Simulation summary

tetragonal GeSi2 (#141), uniaxial strain ε = -2% along [100] by HSE → calculated direct band gap 1.003 eV
orthorhombic PtAl (#62) by HSE → calculated bandgap energy 0.00 eV; vs lab value: PtAl (P213): band gap = 0 eV (a metal, no gap)
CdZn4Se2Te3 (R3m), +2% uniaxial strain along [1-100], other dimensions held by r²SCAN+D4 → strain energy 2.869 meV/atom, uniaxial stress (tension positive) 1.668 GPa
Zn2HfO4 (Pbam) by vdW-DF-cx+U → calculated bandgap energy 2.98 eV
triclinic CsSiTe3 (#2) by r²SCAN-L → electron effective mass 0.54 m₀
trigonal Mg2MnHgTe4 (#156) by SevenNet-0+D3(BJ) (machine-learned potential) (remark: not the ground state) → elastic stiffness constant C44 6.29 GPa, ν_VRH 0.414, longitudinal wave speed cL in a polycrystal 2.993 km s⁻¹, transverse elastic wave velocity in the polycrystal 1.145 km s⁻¹, θD from elastic constants 120.6 K
monoclinic Na2AcYTeS3 (#6) by PET-OMat-S (machine-learned potential) → B0 35 GPa
hexagonal RbAgTe (#194) by GAM → θD from elastic constants 150.9 K
tetragonal Pb6ZnSe7 (#139) by SevenNet-0 (machine-learned potential) → B0 34 GPa
rhombohedral NaOsF6 (#166) by GGA-PBEsol → electron effective mass 5.16 m₀
monoclinic BClBrI (#11), 3 GPa by PET-OMat-S+D3(BJ) (machine-learned potential) → lowest optical-branch frequency at the BZ center (negative for an imaginary mode) 44.49 cm⁻¹
rhombohedral Mg2Zn2S3Te (#160), +1.5% equibiaxial strain in (0001), other strain components zero by r²SCAN (remark: without LO-TO splitting) → highest-frequency Γ mode without LO–TO splitting 384 cm⁻¹